DFT results

crystal	space group	system	experiment	functional	mean atomic volume [Å³/atom]
AgCrZr₂	#123	biaxial ε_∥ = -1%, (001) plane	-	PBEsol	17.8
Al₂ZnO₄ spinel	#227	under uniaxial strain of +0.5% in the [110] direction	unstrained Al2ZnO4 (Fd-3m): volume 9.44 Å³/atom (diffraction)	PBEsol	9.5
SnPbO₃	#127	-	SnPbO3 (Fd-3m): volume 15.39 Å³/atom (diffraction)	r²SCAN	13.5
Al₂Ga₂Yb	#139	-	-	revTPSS	18.8
PdNi₃Ca₂Ge₂P₂	#5	-	-	r²SCAN	15.9
Ag₃Ni₁₂Mn	#123	-	-	PET-OMat-S (machine-learned potential)	12.1
SnB2VO6	R-3	-1.6% uniaxial strain along [0001]	-	SevenNet-l3i5 (machine-learned potential)	11.0
Sc9Al3O2	P-3m1	-3.6% uniaxial strain along [11-20]	-	MACE-MPA-0 (machine-learned potential)	18.1
C₆F₁₅P	#148	pressure: 4.5 GPa	C6F15P (R-3) at ambient pressure: volume 12.85 Å³/atom (100 K, diffraction)	rVV10	10.5
SnCu₃	#194	-	SnCu3 (Cmcm): volume 14.29 Å³/atom (293 K, diffraction)	HSE06	14.4
SnY₄SbS₂	#10	biaxial ε_∥ = -1.6%, (010) plane	-	HSE06	24.9
Zr₄C₂NO	#2	-	-	PBEsol	12.3